First-principles data

formula & symmetry & system & theory & remark & result & lab value \\
\hline
KGeO6I & P312 & +2.4% uniaxial strain along [1-100] & DFT-PBEsol & - & computed minimum vertical band gap 2.643 eV & - \\
ZnRb2SiTe4 & I-42m & - & DFT-r2SCAN & - & lowest zone-center optical phonon frequency (negative if imaginary) 45.22 cm^-1 & - \\
Al2B3N5 & Imm2 & at 3 GPa & PET-OMat-S+D3(BJ) (machine-learned potential) & - & lattice thermal conductivity at 300 K, averaged over x, y and z 101.9 W m-1 K-1; isotropic average of the lattice thermal conductivity tensor at 300 K in the absence of isotopic disorder 105.4 W m-1 K-1 & - \\
RbCsIBr & Imm2 & - & r2SCAN+D3(BJ) & - & harmonic average of the effective mass of holes over crystal directions 1.453 m0 & - \\
magnesium cadmium selenide (MgCd4Se5) & R3m & biaxially strained by -1.2% in the (0001) plane & DFT-PBEsol & - & lowest zone-center optical phonon frequency (negative if imaginary) 23.37 cm^-1 & - \\
Cd5Se4Te & R-3m & - & HISS & - & atomic volume 24 Å^3/atom & - \\
Al3NiPtPdZr3 & P-6 & - & DFT-r2SCAN & - & E_form -0.9 eV/atom & - \\
GaCa2SbO6 & I4/m & - & DFT-PBEsol & - & average ε∞ 4.357; long-wavelength index of refraction (isotropic average) 2.087; ne − no 0.016 & - \\
TlCs4I3Cl2 & P1 & - & DFT-r2SCAN & - & average ε∞ 2.780; long-wavelength index of refraction (isotropic average) 1.667 & - \\
PbBaBO3Br & P3 & biaxially strained by -1.2% in the (0001) plane & DFT-r2SCAN & - & atomic volume 23 Å^3/atom & - \\
PtZrS3Se & Cm & - & optB86b-vdW & doubtful: the gap is so narrow that the bands may be inverted & average electron effective mass 0.48 m0 & - \\
strontium calcium oxide (Sr2CaO3) & P-3m1 & - & OFR2 & - & atomic volume 16 Å^3/atom & - \\
intermetallic Ti3TaIr2 & Cmmm & - & DFT-HSE06 & - & computed band gap 0.0 eV & - \\
Sn4SSeTe2 & R3m & - & HLE17 & - & average electron effective mass 0.23 m0 & - \\
La2SSeH2 & P-3m1 & - & WC & - & harmonic average of the effective mass of holes over crystal directions 0.998 m0 & - \\
HgMg5Se4Te2 & P3m1 & - & DFT-r2SCAN & without LO-TO splitting & highest optical phonon frequency at Γ 321 cm^-1 & - \\
intermetallic Sc2RuZn2 & I4/mmm & - & optB88-vdW & doubtful: it includes the strain energy of another functional's geometry & E_form -0.5 eV/atom & - \\
beta-HfMo2O8 & C2/c & -2% biaxial strain in the (001) plane & DFT-HSE06 & - & computed minimum vertical band gap 4.544 eV; strain energy 6.758 meV per atom; direction-averaged in-plane stress σip (positive for tension) -4.420 GPa & - \\
manganese iridium bromide (MnIrBr6) & R-3 & - & vdW-DF-cx & - & average DOS within approximately ±0.4 eV of the Fermi level 0.563 states/eV per atom; highest spin magnetic moment among all atomic sites 3.857 μ_B & - \\
silver gallium selenide (AgGaSe2) & P-4m2 & [110] axis strained uniaxially by +0.8% & evGW0@r2SCAN & - & computed minimum vertical band gap 0.867 eV & unstrained AgGaSe2 (I-42d): band gap = 1.7 eV (optical absorption edge) \\
copper tin telluride (Cu2SnTe3) & Imm2 & - & DFT-r2SCAN & - & atomic volume 29 Å^3/atom & - \\
intermetallic Ti4TaV3Mn2 & Amm2 & [100] axis strained uniaxially by +1% & DFT-r2SCAN & - & distance from vanadium to the furthest atom in its first coordination sphere 3.292 Å; ⟨ε⊥⟩ -0.329 % & - \\
strontium indium lead chloride (SrIn2PbCl6) & R3 & - & DFT-r2SCAN & - & density ρ 3.637 g/cc; average nearest-neighbor distance 2.926 Å; lattice parameter a 7.883 Å; cell length c 18.76 Å; mean bond length between the Sr site and its 6 nearest neighbours 2.890 Å & - \\
titanium tungsten boride (Ti2WB2) & P4/mbm & - & PET-MAD-S 1.6 (machine-learned potential) & - & lowest zone-center optical phonon frequency (negative if imaginary) 141.2 cm^-1 & - \\
In2Zn2NiPdTi2 & P-4m2 & cell parameters taken from Zr2PdNiZn2In2 & HISS & - & computed band gap 0.0 eV & - \\
intermetallic Ti3ReNi2 & P4/mmm & - & OFR2 & - & atomic volume 14 Å^3/atom & - \\
sodium lithium hafnium oxide (Na2Li2HfO4) & C2/m & - & DFT-PBEsol & - & E_form -2.4 eV/atom & - \\
Ta2V2CN & Imm2 & - & PET-OMat-S (machine-learned potential) & - & E_form -0.6 eV/atom & - \\
intermetallic Rh2Ni & Immm & - & r2SCAN-L & doubtful: it includes the strain energy of another functional's geometry & E_form 0.0 eV/atom & - \\
AlInBP3 & Cm & +2.4% axial strain along [010] at fixed cross-section & rMGGAC & doubtful: the run may have ended in a false, metastable or unconverged electronic or spin state & computed band gap 1.1 eV & - \\
strontium calcium gallium arsenide (Sr5CaGa4As8) & C2 & - & HISS & - & harmonic average of the effective mass of holes over crystal directions 0.267 m0; mixing energy relative to Ca3Ga2As4 and Sr3Ga2As4 in the C2/c structure -7.642 meV per atom & - \\
wurtzite-derived Mg2PN3 & - & biaxially strained by -2% in the (100) plane & DFT-r2SCAN & - & lattice parameter a 9.855 Å; lattice parameter b 5.532 Å; cell length c 4.598 Å; density ρ 3.222 g/cc; average nearest-neighbor distance 1.768 Å; minimum distance from N to its nearest neighbors 1.613 Å & Mg2PN3 (Cmc21): a = 9.705 Å (powder X-ray diffraction, on the paper's own axes) \\